DFT results

Compound & Symmetry & Case & Method & Remark & Magnetic moment [Bohr magnetons per atom] & experimental value \\
\hline
Co$_{2}$AlSi & Fm$\bar{3}$m & ferromagnetic & r²SCAN & - & 0.31 & - \\
Ti$_{2}$Fe$_{2}$Ir$_{2}$SnAl & P$\bar{4}$m2 & uniaxial strain ∥ [110]: -3%, transverse dimensions constant & SCAN+rVV10 & - & 0.13 & - \\
MnFe$_{4}$Pt$_{2}$Ni & P2/m & atomic ordering with P2/m symmetry & GGA-PBEsol & doubtful: it relaxed to a cell whose proportions differ from the given one's by over 8% & 1.81 & - \\
HgCoC$_{4}$N$_{4}$Se$_{4}$ & I$\bar{4}$ & - & HSE & - & 0.21 & - \\
TiBr$_{2}$Cl & Ama2 & - & LDA & - & 0.05 & - \\
WMn$_{2}$Al & P4/mmm & - & PBEsol+SOC & doubtful & 0.17 & - \\
Li$_{3}$TaNb$_{2}$Co$_{3}$Al$_{3}$ & Imm2 & Imm2 ordering, 33% unlike pairs & TASK & - & 0.00 & - \\
Co$_{4}$NiVS$_{8}$ & R3m & (0001) biaxial strain, ε = +1% & r²SCAN+rVV10 & - & 0.21 & - \\
Na$_{2}$MoF$_{6}$ & P$\bar{3}$1m & (10$\bar{1}$0) biaxial strain, ε = +1.5% & MS1 & - & 0.22 & - \\
C$_{14}$H$_{16}$Cu$_{2}$N$_{8}$S$_{4}$ & P$\bar{1}$ & - & r²SCAN+rVV10 & - & 0.05 & - \\
CsRbMnCl4Br2 & I-4m2 & - & revTPSS & - & 0.33 & - \\
Ba$_{2}$FePtO$_{6}$ & Fm$\bar{3}$m & +1.6% (110) biaxial strain, out-of-plane dimension fixed & r²SCAN & - & 0.60 & - \\
GdMnRuSi$_{2}$ & I$\bar{4}$m2 & using the GdMnRuGe$_{2}$ cell parameters & GGA-PBEsol & - & 0.87 & - \\
Nb3CuFe2 & P4/mmm & - & GGA-PBEsol & doubtful: it relaxed to a cell whose proportions differ from the given one's by over 8% & 0.26 & - \\
PtCo$_{4}$Ni$_{3}$ & Pmm2 & (010) biaxial strain, ε = +1% & HISS & doubtful: the cells may be in different spin or electronic states, so their differences needn't come from the stated change & 1.35 & - \\
PdNi$_{2}$Zn & P4/mmm & using the PdNi$_{2}$Al cell parameters & LDA (VWN) & - & 0.24 & - \\
TiCo$_{2}$Sn & P4/mmm & (001) biaxial strain, ε = +0.5% & GGA-PBEsol & - & 0.36 & unstrained TiCo2Sn (L2_1 Heusler, Fm-3m): saturation moment per atom 0.4925 μB (5 K, SQUID magnetometry) \\
Y2Ni3MnGe4 & P-4m2 & -2.4% biaxial strain in the (001) plane, other dimensions held & GGA-PBEsol & - & 0.19 & - \\
Sc$_{3}$Co$_{2}$Zn & P4/mmm & ↑↓↑↓ spin stacking of (110) planes & GGA-PBEsol & - & 0.05 & - \\
NdScSb & I4/mmm & - & HSE & - & 1.62 & - \\
KMnBiCl6 & P312 & spins alternating (10-10) planes & HSE & - & 0.00 & - \\
CrPt$_{6}$Mn & P4/mmm & - & revTPSS & - & 0.86 & - \\
Cr$_{2}$FePt$_{9}$ & P4/mmm & - & PBEsol+SOC & - & 0.83 & - \\
TaNi$_{3}$ & Pm$\bar{3}$m & using the TaRh$_{3}$ cell parameters & LDA & - & 0.00 & - \\
CrFe$_{5}$Tl$_{2}$ & I4/mmm & - & r²SCAN & doubtful & 1.31 & - \\
NpCuPO & P4/nmm & - & r²SCAN & - & 0.76 & - \\
B2 CoFe & Pm$\bar{3}$m & (110) biaxial strain, ε = +1.5% & r²SCAN & - & 2.42 & unstrained CoFe (CuZn type, Pm-3m): saturation moment per atom 2.35 μB (0 K, ordered state) \\
orthorhombic CaCePd2As2 & No. 51 & -1.6% uniaxial strain along [001] & GGA-PBEsol & - & 0.03 & - \\
YFe$_{2}$Ge$_{2}$ & I4/mmm & (001) biaxial strain, ε = +2.25% & MVS & - & 0.96 & - \\
D019 Ni$_{3}$In & - & pressurized to 16 GPa & HSE & - & 0.40 & - \\
BaNi$_{4}$InO$_{7}$ & F$\bar{4}$3m & up-up-down-down magnetic structure & LDA & - & 0.00 & - \\
Sr$_{2}$Fe$_{2}$BiPN & Cm & - & HSE & - & 0.03 & - \\